Computed values

ScTaO4 (No. 119) | PBEsol | lowest q = 0 optical phonon frequency ν_opt (minus sign if imaginary): 108.9 cm^-1 | ⟨ε∞⟩: 4.803 | direction-averaged lattice contribution to the thermal conductivity at 300 K: 12.24 W m-1 K-1 | lattice thermal conductivity perpendicular to the c axis at 300 K: 16.24 W m-1 K-1 | average lattice thermal conductivity of the isotopically pure crystal at 300 K: 12.25 W m-1 K-1 | n_avg (long-wavelength limit, mean over directions): 2.192
MgBe2ZnSe3S (Cm) | r2SCAN | ⟨ε∞⟩: 5.286 | n_avg (long-wavelength limit, mean over directions): 2.299
InAl6P4Sb3 (No. 8) | PET-OMat-S+D3(BJ) (machine-learned potential) | formation enthalpy: -0.27 eV/atom
BeInAlSe4 (I-4) | r2SCAN | static dielectric constant κ: 9.1
Na3AgCl3Br (No. 221) | DD-r2SCANH | calculated bandgap energy: 5.14 eV
In2Ga2S2TeSe (No. 6) | PBEsol0 | volume per atom: 24.9 Å³ per atom
CoCu2 (P-62m) | HISS | volume per atom: 12.5 Å³ per atom
Hf2MnAu (P4/mmm) | HSE06 | mean density of states in a window of roughly ±0.2 eV centred on EF: 0.504 states/eV per atom | Fermi velocity averaged over the Fermi surface: 3.826 10⁵ m/s
RbKH2I4 (No. 23) | r2SCAN | electron band mass: 0.75 m0
HfTiRuPtSb2 (No. 9) | PBEsol (remark: doubtful) | electron band mass: 0.71 m0
CsNaLiLaI6 (R3) | HSE06 | calculated bandgap energy: 4.39 eV
PtPd2Zn (No. 47) | HSE06 | calculated bandgap energy: 0.00 eV
ZrAgZn2 (No. 225) | r2SCAN-L | mean density of states in a window of roughly ±0.2 eV centred on EF: 0.454 states/eV per atom | Fermi velocity averaged over the Fermi surface: 5.066 10⁵ m/s
GeSi4C4Sn (No. 82), +1.5% uniaxial strain parallel to [001] | vdW-DF2 | volume per atom: 14.2 Å³ per atom
ReB2-type RuB2 (P63/mmc), +2% uniaxial strain along [0001] | r2SCAN-L | volume per atom: 9.0 Å³ per atom; vs measured: unstrained RuB2 (Pmmn): volume 8.97 Å³/atom (diffraction)
Pb4CGe3 (No. 115), -1.5% (001) biaxial strain | r2SCAN | mean density of states in a window of roughly ±0.2 eV centred on EF: 0.223 states/eV per atom | energy difference ΔE with respect to the unstrained lattice: 2.594 meV/atom | mean in-plane stress (negative in compression): -1.040 GPa
YPt2Li (No. 139) | r2SCAN | formation enthalpy: -0.96 eV/atom
Ga3BN3P (No. 156) | PBEsol+D3 | volume per atom: 11.5 Å³ per atom
ordered Ta0.75Nb0.25W (No. 65) | r2SCAN+D3(BJ)-ATM | formation enthalpy: -0.08 eV/atom
Ca2LaNbO6 (No. 87) | MACE-MPA-0 (machine-learned potential) | volume per atom: 14.9 Å³ per atom
Tl2MoO2S2 (No. 15) | LDA (remark: doubtful) | electron band mass: 1.55 m0
CdPb2HgSTe3 (Pm) | r2SCAN | volume per atom: 37.1 Å³ per atom
Ca5Mg (No. 189) | r2SCAN | Drude ħω_p (rms average over x, y and z): 2.406 eV | bare in-plane plasma frequency ωp,ab: 2.593 eV | Drude plasma energy ħω_p along the c axis: 1.982 eV | ρ × λ (directional average): 28.79 10⁻¹⁶ Ω m² | resistivity–mean free path product in the basal plane: 25.49 10⁻¹⁶ Ω m² | c-axis resistivity scaling figure of merit (ρ0λ): 38.82 10⁻¹⁶ Ω m²
H4PbNCl3 (No. 146), +2.25% shear, axes [1-100] and [0001] | r2SCAN | lowest q = 0 optical phonon frequency ν_opt (minus sign if imaginary): 58.41 cm^-1 | ⟨ε∞⟩: 3.279 | n_avg (long-wavelength limit, mean over directions): 1.811